First-principles data

Formula  Space group  Case  expt.  Functional  Remark  Result
Pb2Ge6S3Se5  -  sheet  -  PBE  -  E_vac − E_VBM 4.78 eV
(110)-oriented Na₃Cl₂Br surface  I4/mmm, No. 139  5.7 Å thin film  -  LDA  -  theoretical band gap E_g 4.62 eV
zinc-blende InP  F-43m  neutral P vacancy, 32-atom cell  -  r2SCAN  -  average displacement of first-nearest-neighbor atoms away from the defect site -0.220 angstrom; displacement d_max of the most displaced host atom 0.220 angstrom
(101̄0)-oriented TiMoN₂ surface  P3̄m1, No. 164  4.9 Å thin film  -  PET-OMat-S (machine-learned potential)  -  specific surface energy 1.51 J/m2
Na6SbBi  P-6m2  (11-20) surface, 10.9 Å film  -  PBE  -  average nearest-neighbor distance 3.118 angstrom; distance between the top and bottom atomic planes of the slab 8.573 angstrom; smallest interatomic separation 2.993 angstrom
(010)-oriented ordered Mg₀.₅Zn₀.₅O surface  Cm, No. 8  5.0 Å thin film  -  PBE  -  E_vac − E_VBM 5.63 eV
(001)-oriented cubic strontium disilicide surface  -  6.5 Å thin film  bulk SrSi2 (P4332): band gap 0.04 eV (polycrystal, electrical transport)  PBE  -  theoretical band gap E_g 0.00 eV
2H-indium monoselenide  P6₃/mmc, No. 194  at a (0001) biaxial strain of -4.5%  unstrained InSe (P63/mmc): band gap 1.34 eV (single crystal, 17 K, optical absorption edge)  r²SCAN+rVV10  -  theoretical widest gap in the density of states around E_F 1.587 eV; theoretical energy separation between the highest filled and lowest empty states 1.587 eV
Bi2O2Se  I4/mmm  (100) surface, 7.7 Å film  -  r2SCAN  -  theoretical band gap E_g 1.71 eV
Zn5SeTe4  I-4  -  -  PBEsol+U  -  directional harmonic mean hole mass ⟨1/m_h*⟩⁻¹ 0.216 m₀
Hf₃InN₄  Pm3̄m, No. 221  neutral Hf monovacancy (V_{Hf}), supercell size: 32 atoms, reference: pure elements  -  LDA  doubtful: it includes the strain energy of another functional's geometry  E_form 2.71 eV
(112̄0)-oriented LaCu₂ surface  P6/mmm, No. 191  6.4 Å thin film  -  PBEsol  -  D(E) averaged from about 0.2 eV below to about 0.2 eV above E_F 0.913 states/eV per atom
Na₃LiNb₄N₈  R3̄m, No. 166  -  -  MACE-MPA-0 (machine-learned potential)  doubtful: the cell and its end members may not have kept one structure  mixing energy relative to NaNbN₂ and LiNbN₂ in the R3̄m structure 14.42 meV per atom
In3GaN4  P3m1  neutral In vacancy (site 2 of 3), 32-atom cell  -  PBE  -  average displacement of first-nearest-neighbor atoms away from the defect site 0.201 angstrom; displacement d_max of the most displaced host atom 0.324 angstrom
CrBr₂Cl  -  two-dimensional crystal  -  PBEsol  -  maximum spin magnetic moment on a single atom 2.668 μB
(110)-oriented SnSi₂ surface  Imma, No. 74  7.7 Å slab, dangling bonds saturated with H  -  PBE  -  film thickness t between the outermost non-hydrogen atom centers 7.152 angstrom; d_min (non-H atoms only) 2.356 angstrom